* WNbSiN (Pmm2): PET-MAD-S 1.6 (machine-learned potential) (remark: without LO-TO splitting) highest zone-center phonon 557 cm⁻¹
* wurtzite zinc telluride (P63mc), +1.12% shear strain between [0001] and [1-100]: PBEsol lowest optical phonon at the zone centre (negative if imaginary) 42.26 cm⁻¹, mean lattice thermal conductivity at 300 K 17.32 W/(m K), lattice thermal conductivity across the c axis at 300 K 17.29 W/(m K), lattice thermal conductivity along the c axis at 300 K 17.40 W/(m K), mean lattice thermal conductivity at 300 K with a single isotope of each element 17.95 W/(m K); vs measured: unstrained ZnTe (F-43m): thermal conductivity 0.18 W/(cm K) (300 K, lattice part), thermal conductivity 18 W/(m K) (300 K)
* Hg3Zn2Se2Te3 (Imm2): r2SCAN (remark: without LO-TO splitting) highest zone-center phonon 190 cm⁻¹
* Na4AuI2Cl (P2/m): HISS theoretical smallest direct gap 3.024 eV
* lithium aluminum selenide (LiAlSe2) (I-42d): HSE06 formation energy -1.24 eV per atom
* Rb2CaBrClI2 (Immm): HSE06 theoretical band gap 4.99 eV
* KNaTe (P-62m): SevenNet-l3i5 (machine-learned potential) shear modulus (Hill average) 10.09 GPa, Young's modulus (Hill average) 25.76 GPa, elastic constant C11 32.81 GPa, elastic constant C12 11.99 GPa, elastic constant C13 13.54 GPa, elastic constant C33 29.26 GPa
* beryllium sulfide (BeS) (P4/nmm): HSE06+BSE refractive index at 589 nm with excitons 2.369
* ordered Ba0.2Ca0.8O (C2/m): PET-OMAD-S (machine-learned potential) shear modulus (Hill average) 63.35 GPa, Young's modulus (Hill average) 154.8 GPa, Poisson's ratio (Hill average) 0.222, longitudinal speed of sound in a polycrystal 6.518 km/s, transverse speed of sound in a polycrystal 3.898 km/s, elastic Debye temperature 520.2 K
* Mn2Ge (P63/mmc), +4.5% shear strain between [0001] and [11-20]: r2SCAN magnetic moment 2.14 μB per atom
* scandium(III) sulfide (Sc2S3) (C2/m): HSE06 theoretical smallest direct gap 2.538 eV; vs measured: Sc2S3 (Fddd): band gap 2.8 eV
* RbO2Cl (Cmcm), +0.5% biaxial strain in the (001) plane: PBEsol volume 20.1 Å³ per atom
* Ta2Pt3 (I4/mmm): r2SCAN density of states within about 0.2 eV of the Fermi level 0.524 states/eV per atom, shear modulus (Hill average) 102.0 GPa, Young's modulus (Hill average) 270.0 GPa, elastic constant C11 436.7 GPa, elastic constant C12 127.8 GPa, elastic constant C13 192.3 GPa
* Ba2LuPO6 (Fm-3m): HSE06 theoretical band gap 6.28 eV
* RuPt2CuAl2 (P-4m2): mBEEF density of states within about 0.2 eV of the Fermi level 0.659 states/eV per atom
* double perovskite barium zinc tungstate: mTASK theoretical band gap 3.94 eV
* Ge2Sn2S3Se (R3m): r2SCAN (remark: doubtful: it relaxed to a cell whose proportions differ from the given one's by over 8%) theoretical band gap 0.18 eV
* TiNiSb (P63mc): vdW-DF3-opt2 density of states within about 0.2 eV of the Fermi level 0.724 states/eV per atom
* Mg2Pb3S5 (R-3m), +1% uniaxial strain along [1-100]: MACE-MPA-0 (machine-learned potential) lowest optical phonon at the zone centre (negative if imaginary) 32.65 cm⁻¹
* vanadium diphosphide (VP2) (P6/mmm): HSE06 density of states within about 0.2 eV of the Fermi level 0.505 states/eV per atom, mean Fermi velocity 5.818 10⁵ m/s
* Al2CO (P-4m2), +2% biaxial strain in the (001) plane: LDA energy relative to the unstrained cell 5.745 meV/atom, mean in-plane stress, positive in tension 4.295 GPa
* Hf2SnS2Se4 (P3m1): rev-vdW-DF2 formation energy -1.13 eV per atom
* Tl2HSBr (P4mm), on the lattice of Tl2HSI: DSH theoretical band gap 2.87 eV
* 312 MAX phase Ti3C2Ge, +1.6% biaxial strain in the (0001) plane: r²SCAN+SOC volume 12.6 Å³ per atom
* W2Ti2S7Se (P3m1), +1.5% biaxial strain in the (0001) plane: HSEsol theoretical band gap 0.00 eV
* Zr2CuPdAl2 (C2/m): r2SCAN (remark: doubtful) magnetic moment 0.34 μB per atom
* CdIr2Sn2 (P-3m1): HISS density of states within about 0.2 eV of the Fermi level 0.283 states/eV per atom
* Mg4RhAu (P4/mmm): r²SCAN+SOC density of states within about 0.2 eV of the Fermi level 0.255 states/eV per atom
* Ba5SrO2Se4 (C2/m): BEEF-vdW volume 31.6 Å³ per atom
* Ag2SO2 (Fdd2): PBEsol (remark: doubtful: the cell and its end members may not have kept one structure) energy of mixing from Ag2O3 and Ag2S3 in the Fdd2 structure 50.53 meV/atom
* Gd3RhZn2 (P4/mmm): PBEsol+U magnetic moment 3.67 μB per atom
* K2AuLiS2 (C2/m): EV93 mean electronic relative permittivity 3.340, long-wavelength refractive index (mean over directions) 1.827